Task: estimate the DFT-PBE result for Ni<sub>3</sub>Cu<sub>3</sub>Sn<sub>2</sub> (Pm) (at 3 GPa).
Answer: a 5.323 Å, lattice parameter b 4.293 Å, c 5.368 Å, ρ<sub>calc</sub> 9.340 g/cm³, mean nearest-neighbour distance 2.565 Å and shortest center-to-vertex distance in the Ni coordination polyhedron 2.559 Å

Experimentally, AlGaO3 (alloy, R-3c) has a band gap of 6.45 eV (film, XPS energy-loss onset).
Q: What does HSE06@PBE give for AlGaO3 (R-3) (+1.5% biaxial strain in the (0001) plane)?
A: The calculated band gap is 5.48 eV.

Task: estimate the DFT-PBEsol result for SiGe (R3m) (-0.5% biaxial strain in the (11-20) plane).
Answer: relative change in the (11-20) interplanar spacing 0.249 %

Task: estimate the DFT-PBE result for MnFe<sub>2</sub>Pt (Pmm2) (+3% uniaxial strain along [010]).
Answer: volume per atom 13.5 A^3/atom

Task: estimate the DFT-PBEsol result for Ag<sub>3</sub>Cu<sub>2</sub>NiSn<sub>2</sub> (Pmm2) (-1.5% biaxial strain in the (010) plane, other dimensions held) (remark: doubtful).
Answer: strain-induced change in total energy 6.564 meV per atom

Q: What does SevenNet-0 (machine-learned potential) give for Pd2Ni2GeSi3 (Pm) (+3% shear strain between [010] and [100]) (remark: doubtful: it relaxed to a cell whose proportions differ from the given one's by over 8%)?
A: The strain-induced change in total energy is 2.334 meV per atom and the shearing stress (τ) is 1.774 GPa.

Q: What does DFT-PBEsol give for SnGeO4 (Pmn21) (+2% uniaxial strain along [100])?
A: The longest Sn bond length in the first coordination shell is 2.071 Å and the average transverse strain is -0.682 %.

Task: estimate the SevenNet-l3i5 (machine-learned potential) result for Ru<sub>8</sub>GeSi<sub>7</sub> (R3).
Answer: lowest ω<sub>opt</sub>(Γ) (< 0 if imaginary) 80.36 cm^-1

When Si0.8Ge0.2 (alloy, amorphous) is measured, the optical gap is 1.62 eV (film, hydrogenated (a-Si1-xGex:H), glow discharge).
Q: What does DFT-PBE give for GeSi4 (R3m)?
A: The calculated band gap is 0.52 eV.

Task: estimate the revPBE result for CoAu2Cu (C2/m) (+2% biaxial strain in the (100) plane).
Answer: average DOS within approximately ±0.2 eV of the Fermi level 0.929 states/eV per atom, average electron speed at the Fermi level 2.735 10⁵ m/s, near-E<sub>F</sub> spin polarization -70.62 % and largest atomic spin magnetic moment 1.735 Bohr magnetons

Task: estimate the PBE+U result for CaGd2Se4 (Pnma).
Answer: formation enthalpy -2.17 eV atom⁻¹

Task: estimate the DFT-PBE result for PdPtI<sub>4</sub> (Pc) (remark: doubtful: it includes the strain energy of another functional's geometry).
Answer: formation enthalpy -0.29 eV atom⁻¹

Q: What does DFT-PBEsol give for MoTiCr<sub>2</sub>N<sub>4</sub> (P2/m)?
A: The mean distance d<sub>avg</sub> of the 6 nearest atoms from the Mo site is 2.137 Å.

Task: estimate the PET-MAD-S 1.6 (machine-learned potential) result for TaNbGe<sub>4</sub> (P2).
Answer: B<sub>0</sub> 139 GPa

In experiments on Ba2CaMoO6 (Fm-3m) at ambient pressure, the volume is 14.71 Å³/atom (diffraction).
Q: What does DFT-PBEsol give for Ba2CaMoO6 (Fm-3m) (at 3 GPa)?
A: The volume per atom is 14.1 A^3/atom.

Q: What does DFT-PBEsol give for LaTaO4 (Cmc21)?
A: The CBM effective mass is 1.48 mₑ.

Task: estimate the MACE-MPA-0+D3(BJ) (machine-learned potential) result for Zn<sub>2</sub>PI (P3m1).
Answer: C<sub>44</sub> 2.08 GPa, isotropic Poisson ratio (VRH) 0.388, longitudinal wave velocity of the polycrystalline aggregate 3.323 km s⁻¹, transverse acoustic velocity v<sub>T</sub> in polycrystalline form 1.422 km s⁻¹ and θ<sub>D</sub> from the mean sound velocity 162.9 K

Q: What does DFT (r2SCAN) give for monoclinic NaOH (P2<sub>1</sub>/m) (-1% biaxial strain in the (001) plane)?
A: The CBM effective mass is 0.51 mₑ.

Task: estimate the r²SCAN+D3(BJ) result for Sn<sub>2</sub>GeSe<sub>6</sub> (P-31m) (+1.2% biaxial strain in the (0001) plane).
Answer: lowest ω<sub>opt</sub>(Γ) (< 0 if imaginary) 57.75 cm^-1

Q: What does DFT (r2SCAN) give for AgVW<sub>2</sub>O<sub>8</sub> (C2/c)?
A: The magnetic moment per atom is 0.17 μB per atom.

Q: What does DFT-PBEsol give for MnFeCoNi<sub>9</sub> (Amm2)?
A: The formation enthalpy is -0.05 eV atom⁻¹.

Q: What does DFT (r2SCAN) give for Ga<sub>3</sub>AlIn<sub>2</sub>N<sub>6</sub> (P31m) (-1.5% uniaxial strain along [1-100])?
A: The reciprocal of the direction-averaged inverse hole effective mass is 0.436 mₑ, the strain-induced change in total energy is 2.204 meV per atom and the uniaxial stress (tension positive) is -3.793 GPa.

Q: What does WC give for AgCuZrS<sub>3</sub> (Cmcm) (remark: doubtful)?
A: The reciprocal of the direction-averaged inverse hole effective mass is 0.494 mₑ.

Task: estimate the DFT-PBE result for BaPbTeSe (R3m) (+1% uniaxial strain along [0001]).
Answer: strain-induced change in total energy 0.370 meV per atom and uniaxial stress (tension positive) 0.344 GPa

Task: estimate the MEAM (force field) result for MnFe2Ni3 (C2/m) (-0.5% biaxial strain in the (100) plane).
Answer: strain-induced change in total energy 0.450 meV per atom and average in-plane stress (tensile positive) -1.251 GPa

Q: What does DFT (r2SCAN) give for Li<sub>3</sub>Cr<sub>3</sub>CoO<sub>8</sub> (C2/m)?
A: The magnetic moment per atom is 0.13 μB per atom.

Q: What does DFT-PBE give for CoPtPd<sub>2</sub>Si<sub>4</sub> (Pm) (on the lattice of CoPtNi2Si4)?
A: The average DOS within approximately ±0.2 eV of the Fermi level is 0.236 states/eV per atom.

When HgSe (F-43m) is measured, the bulk modulus is 50 GPa.
Q: What does DFT (LDA) give for HgSe (P6<sub>3</sub>/mmc)?
A: The B<sub>0</sub> is 76 GPa.

Q: What does DFT-PBE give for Ba2TiTaO6 (P4/mmm)?
A: The average DOS within approximately ±0.2 eV of the Fermi level is 0.216 states/eV per atom.

In experiments on HgS (sphalerite, F-43m), the electron mass is 0.045 m_e.
Q: What does DFT (r2SCAN) give for cinnabar (HgS) (P3<sub>2</sub>21)?
A: The CBM effective mass is 0.54 mₑ.

Task: estimate the DFT-PBEsol result for CdZnS<sub>2</sub> (P3m1) (remark: without LO-TO splitting).
Answer: ω<sub>max</sub>(Γ) 326 cm^-1

Q: What does PET-OMat-S (machine-learned potential) give for Ge<sub>2</sub>SbInTe<sub>5</sub> (P3m1) (P3m1 order with 30% unlike pairs) (remark: doubtful: it includes the strain energy of another functional's geometry)?
A: The formation enthalpy is -0.15 eV atom⁻¹.